Calculated properties

Task: estimate the r2SCAN+D4 result for AsClF6 (space group P1, No. 1).
Answer: volume 16 Å³ per atom

Q: What does r2SCAN+U give for CrCsF4 (space group P4/mmm, No. 123)?
A: The volume is 16 Å³ per atom.
When CrCsF4 (P-62m) is measured, the volume is 17.28 Å³/atom (293 K, diffraction).

Q: What does HSE give for CdCu2Cl4 (space group P-42m, No. 111)?
A: The volume is 25 Å³ per atom.

Q: What does r²SCAN give for BaPd2Ag2In (space group Cmmm)?
A: The volume is 22 Å³ per atom.

Q: What does r2SCAN+rVV10 give for NiCuS6 (space group P2/m, No. 10)?
A: The volume is 17 Å³ per atom.

Task: estimate the r2SCAN+U+rVV10 result for Fe2Br3Cl3 (space group R32, No. 155).
Answer: volume 23 Å³ per atom

Task: estimate the r²SCAN result for Os3V2Ta3 (space group Pmm2, No. 25).
Answer: volume 15 Å³ per atom

Q: What does vdW-DF3-opt2 give for HfHg2I6 (space group P1, No. 1)?
A: The volume is 41 Å³ per atom.

Q: What does r²SCAN give for K2SiP2 (space group Ibam)?
A: The volume is 27 Å³ per atom.

Q: What does r²SCAN give for ThHoAsS (space group P4/mmm, No. 123)?
A: The volume is 24 Å³ per atom.

Task: estimate the r²SCAN result for Al3NSO6 (space group R3m, No. 160).
Answer: volume 10 Å³ per atom

Task: estimate the r2SCAN+rVV10 result for NbI3Br (space group P21/c, No. 14).
Answer: volume 34 Å³ per atom

Q: What does r2SCAN+U give for Cr3O6H2 (space group C2/m, No. 12)?
A: The volume is 8 Å³ per atom.

Q: What does r2SCAN+rVV10 give for CuLuCl4 (space group I41/a, No. 88)?
A: The volume is 21 Å³ per atom.

Q: What does r²SCAN give for K2CdSn4 (space group I-42m)?
A: The volume is 38 Å³ per atom.

Q: What does GGA-PBE give for AgCs5S2 (space group Imm2, No. 44)?
A: The volume is 55 Å³ per atom.

Task: estimate the r²SCAN result for Re2Tm5O12 (space group C2/m, No. 12).
Answer: volume 13 Å³ per atom
In the lab, it shows a volume of 13.16 Å³/atom (293 K, diffraction).

Q: What does GGA-PBE give for NbRb2F6 (space group P-3m1, No. 164)?
A: The volume is 18 Å³ per atom.
In experiments on it, the volume is 17.03 Å³/atom (293 K, diffraction).

Task: estimate the GGA-PBE result for rubidium sesquioxide (Rb2O3) (space group I-43d, No. 220).
Answer: volume 21 Å³ per atom
In experiments on it, the volume is 20.03 Å³/atom (diffraction).

Task: estimate the r2SCAN+U result for Al2VO8P (space group P21212, No. 18).
Answer: volume 16 Å³ per atom

Q: What does GGA-PBE give for PtYAs (space group P63mc, No. 186)?
A: The volume is 21 Å³ per atom.

Task: estimate the GGA-PBE result for Ga2AlS3Cl3 (space group Pc).
Answer: volume 29 Å³ per atom

Q: What does r2SCAN+rVV10 give for Cu3Cl4 (space group I-42m)?
A: The volume is 20 Å³ per atom.

Q: What does r2SCAN+rVV10 give for Fe2Ca3O5Br2 (space group I4/mmm, No. 139)?
A: The volume is 15 Å³ per atom.

Q: What does r²SCAN give for W3O8Cl2 (space group P6, No. 168)?
A: The volume is 23 Å³ per atom.

Q: What does GGA-PBE give for UIr3B2 (space group P6/mmm)?
A: The volume is 14 Å³ per atom.
In the lab, it shows a volume of 13.24 Å³/atom (diffraction).

Q: What does r2SCAN+U give for NaFeAs2O7 (space group P21)?
A: The volume is 13 Å³ per atom.

Q: What does r²SCAN give for GaSrLiAs2 (space group P3m1, No. 156)?
A: The volume is 23 Å³ per atom.

Task: estimate the r²SCAN result for CdMn4Li2P4 (space group Pm, No. 6).
Answer: volume 18 Å³ per atom

Task: estimate the GGA-PBE result for Ta5GeB2 (space group I4/mcm, No. 140).
Answer: volume 14 Å³ per atom

Q: What does GGA-PBEsol give for Li2I2O8 (space group P1, No. 1)?
A: The volume is 15 Å³ per atom.
When Li2I2O8 (P21/c) is measured, the volume is 14.40 Å³/atom (diffraction).

Q: What does r2SCAN+rVV10 give for InAgRb2Br6 (space group Pmc21, No. 26)?
A: The volume is 31 Å³ per atom.